Calculated properties

DFT-HSE06 predicts that orthorhombic Ag2CdS4Si [Pmn21, orthorhombic] (+1.2% biaxial strain parallel to (010)) has a calculated min. direct gap of 2.221 eV. In the lab, unstrained Ag2CdS4Si (Pmn21) shows a band gap of 2.56 eV (powder, diffuse reflectance). HSE06+D3(BJ) gives monoclinic BiSSb3Te5 [Pm, monoclinic] (ε_[001] = +1.2%, uniaxial) a calculated min. direct gap of 0.592 eV. revM06 predicts that rhombohedral Cd3Pb2S3Te2 [R3m, rhombohedral] has a calculated min. direct gap of 2.017 eV. DFT (LDA) predicts that Mg5CdO6 [P-6m2] (on the lattice of Mg5ZnO6) has a calculated min. direct gap of 1.947 eV. DD-r2SCANH predicts that LiYTe2 [P3m1] has a calculated min. direct gap of 3.297 eV. DFT-PBEsol gives tetragonal Cd2N4SiSn [I-4, tetragonal] (cell parameters taken from Zn2SnSiN4) a calculated min. direct gap of 1.406 eV. optB88-vdW gives tetragonal Ba2F6Mg [I4/mmm, tetragonal] a calculated min. direct gap of 7.074 eV. DFT (LDA) gives YCuOTe [P4/nmm] (on the lattice of LaCuOTe) a calculated min. direct gap of 1.339 eV.